Computed values

- YNb2Ga2 in I4/mmm: DFT (r2SCAN) Re(ε) at 633 nm 8.6, imaginary part of the relative permittivity at 633 nm 14
- V4Si2CN in #164: DFT (r2SCAN) width of the energy range where the principal components of Re ε differ in sign 0.00 eV, absorptive part ε2 of the interband dielectric function averaged from 800 to 2500 nm 43
- Cu3Bi in #164: r2SCAN+rVV10 formation energy from the elements 0.1 eV atom⁻¹
- Ti6Pd5Pt in #65: DFT (r2SCAN) calculated electronic band gap Eg with SOC included 0.00 eV
- CuScS2 in #10: DFT (r2SCAN) atomic volume 18 Å3/atom [observed: CuScS2 (P3m1): volume 18.40 Å³/atom (diffraction)]
- Zr2Ta3Mo in R-3m: DFT (r2SCAN) ε2 at 0.5 eV excluding the intraband (Drude) term 97, ε2 at 0.75 eV excluding the intraband (Drude) term 64, ε2 at 1 eV excluding the intraband (Drude) term 43, ε2 at 1.25 eV excluding the intraband (Drude) term 31, ε2 at 1.5 eV excluding the intraband (Drude) term 28, ε2 at 2 eV excluding the intraband (Drude) term 29
- LaNiAuSn2 in P4/nmm: DFT (r2SCAN) shortest Ni–Sn bond length 2.48 Å, shortest Au–Sn bond length 2.79 Å, shortest La–Sn bond length 3.41 Å
- SnSbBS4 in #4: r2SCAN+rVV10 elastic tensor component C11 34.0 GPa, elastic tensor component C12 2.0 GPa, elastic tensor component C13 9.8 GPa, elastic tensor component C22 113 GPa, elastic tensor component C23 0.7 GPa, elastic tensor component C33 35.1 GPa
- Ti4CON2 in #10: DFT (r2SCAN) plasma frequency 5.02 eV, root mean square (RMS) electron velocity on the Fermi surface 5.03 ×10⁵ m/s, product of resistivity and mean free path 10.4 ×10⁻¹⁶ Ω m², minimum plasma frequency 3.96 eV, max. plasma freq. 5.79 eV, figure of merit ρλ along the optimal transport axis 8.20 ×10⁻¹⁶ Ω m²
- La6YMg2 in Fmmm: DFT (r2SCAN) magnetization M 0.2 μB/atom
- YSc3Ga4 in #123: DFT (r2SCAN) plasma frequency 3.93 eV, root mean square (RMS) electron velocity on the Fermi surface 5.39 ×10⁵ m/s, product of resistivity and mean free path 19.3 ×10⁻¹⁶ Ω m², minimum plasma frequency 3.78 eV, max. plasma freq. 4.00 eV, figure of merit ρλ along the optimal transport axis 19.2 ×10⁻¹⁶ Ω m²
- RbNaAgH3 in #11: DFT (r2SCAN) me* along b 0.27 mₑ, me* at 8° from c 1.2 mₑ, me* at 8° from the (100) plane normal 6.1 mₑ
- Ni3PdO in #221: DFT (r2SCAN) mean Ni Bader volume 10.3 Å3, mean Pd Bader volume 17.2 Å3, mean O Bader volume 7.5 Å3
- Ca2Mg3Pt2Sn in #8: DFT (r2SCAN) elastic tensor component C44 49.6 GPa, elastic tensor component C55 25.3 GPa, elastic tensor component C66 31.4 GPa, elastic tensor component C15 -1.8 GPa, elastic tensor component C25 2.8 GPa, elastic tensor component C35 2.9 GPa
- ScGaAl in Pnma: DFT (r2SCAN) Al 3p orbital occupancy per atom 2.2, aluminum 3p band centre (filled states only, Fermi level at zero) -3.72 eV
- ScIrF6 in #148: r2SCAN + SOC ΔSO 0.77 eV, hole-band spin splitting 0.00 meV, k-linear spin-splitting coefficient of the valence band 0.00 eV Å, conduction-band spin splitting Δc 0.00 meV, SOC-induced spin-splitting parameter α (conduction band) 0.00 eV Å